Simulation summary

Task: estimate the PBEsol result for arsenopyrite-type rhodium diphosphide.
Answer: onset of the high-absorption region (α ≥ 10/μm) 1.277 eV, optical reflectance for 589 nm light 48.34 %, 589 nm refractive index 5.092, optical constant k at λ = 589 nm 1.521, 193 nm refractive index 1.709 and optical constant k at λ = 193 nm 2.299

Q: What does evGW0@r²SCAN give for the (11-20) surface of SrAlSiH (space group P3m1) (film 4.2 angstroms in thickness)?
A: The theoretical smallest direct gap is 2.648 eV.

When TiSi (Pnma) is measured, the band gap is 0 eV (metallic, no gap).
Q: What does HSE06 give for TiSi (space group Cmcm)?
A: The theoretical band gap is 0.00 eV.

Q: What does PBEsol give for MnNb₅Ge₂ (space group P-4m2)?
A: The volumetric mass density is 8.783 g cm⁻³, the average distance from each atom to its closest neighbor is 2.567 Å, the a-axis length is 5.029 Å, the unit cell dimension c is 4.969 Å, the mean bond length at the Mn site for 14-fold coordination is 2.909 Å and the mean bond length at the Nb site for 14-fold coordination is 2.911 Å.

Q: What does N12 give for the (100) surface of PrMnGe (space group P4/nmm) (film 4.0 angstroms in thickness)?
A: The mean density of states in a window of roughly ±0.2 eV centred on E_F is 3.003 states/eV per atom, the degree of spin polarisation around E_F is 53.77 % and the largest on-site spin moment is 2.523 μB.

Task: estimate the PBEsol result for a neutral Sb antisite on the As site (SbAs) (site 1 of 2) in Y₆Sb₂As₃Te (space group P-1) (periodic cell with 36 atoms).
Answer: mean density of states in a window of roughly ±0.4 eV centred on E_F 0.227 states/eV per atom

Task: estimate the HSE12s result for a 2D sheet of Cu₂SnCl₆.
Answer: theoretical energy separation between the highest filled and lowest empty states 2.986 eV

Task: estimate the r²SCAN-L result for In5GaP2Sb4 (space group P1).
Answer: mean density of states in a window of roughly ±0.4 eV centred on E_F 0.055 states/eV per atom

Q: What does r2SCAN give for a Ta substitutional on W (TaW) in ordered W₀.₅Mo₀.₅Pd₂ (space group P4/mmm) (1/9 substitution) (remark: doubtful)?
A: The energy of substitution is -1.09 eV.

Task: estimate the PET-OMat-S (machine-learned potential) result for Zr6Fe7 (space group R-3m).
Answer: average volume per atom 15.8 Å³/atom

Task: estimate the r2SCAN result for a Ge substitutional on C (GeC) in antiperovskite Ni₃ZnC (1/8 substitution).
Answer: a-axis length 3.782 Å, average distance from the impurity site to the 6 nearest atoms 2.267 Å and ΔV_atom/V_atom 3.406 %

Task: estimate the HSE06 result for BaLaCuS₃ (space group Cmcm).
Answer: theoretical band gap 2.30 eV

Q: What does PBEsol give for the (110) surface of Rh5Cu (space group C2/m) (6.8 Å film)?
A: The mean density of states in a window of roughly ±0.2 eV centred on E_F is 1.802 states/eV per atom.

Task: estimate the SevenNet-l3i5 (machine-learned potential) result for Ag5AuIn4Sb4 (space group P-1).
Answer: Debye temperature Θ_D from the average sound velocity 121.2 K

Q: What does r2SCAN give for the (110) surface of Mg₂Sc₂Cu (space group I4/mmm) (film 6.9 angstroms in thickness)?
A: The mean density of states in a window of roughly ±0.2 eV centred on E_F is 0.935 states/eV per atom.

Task: estimate the PET-OMat-S (machine-learned potential) result for MnIr₅ (space group P2/m).
Answer: formation energy from the elements -0.09 eV atom⁻¹

When Mn3Si (Fm-3m) is measured, the volume is 11.67 Å³/atom (diffraction).
Q: What does r²SCAN+rVV10 give for trimanganese silicide (space group R-3m)?
A: The average volume per atom is 11.9 Å³/atom.

Q: What does HSE06 give for a 2D sheet of TiNiSnS₃ (space group P2₁/m) (2-layer-thick film) (remark: doubtful)?
A: The work function Φ is 3.92 eV.

Q: What does r2SCAN give for a Pb substitutional on Nb (PbNb) in Nb₃Te₄ (space group P6₃/m) (1/12 substitution)?
A: The mean density of states in a window of roughly ±0.4 eV centred on E_F is 0.427 states/eV per atom.

Q: What does PBEsol give for the (010) surface of LaBiO₂Se (space group P2₁/m) (film 6.1 angstroms in thickness)?
A: The electron affinity χ is 2.36 eV.

Q: What does LDA give for a neutral Mo-site vacancy (VMo) in HfMoFe₄ (space group F-43m) (relative to the pure elements, supercell of 24 atoms) (remark: doubtful: it includes the strain energy of another functional's geometry)?
A: The ΔE_f is 2.64 eV.

Q: What does r2SCAN give for a neutral Hf-site vacancy (VHf) in Hf₂ZnC (space group R-3m) (periodic cell with 28 atoms)?
A: The mean density of states in a window of roughly ±0.4 eV centred on E_F is 0.407 states/eV per atom.

Q: What does rev-vdW-DF2 give for the (110) surface of TiNbWAl (space group P4mm) (film 6.9 angstroms in thickness) (remark: doubtful: it includes the strain energy of another functional's geometry)?
A: The surface energy is 2.51 J m⁻².

Task: estimate the PET-OMat-S (machine-learned potential) result for Rh2CuAl3 (space group P4/mmm).
Answer: average volume per atom 13.5 Å³/atom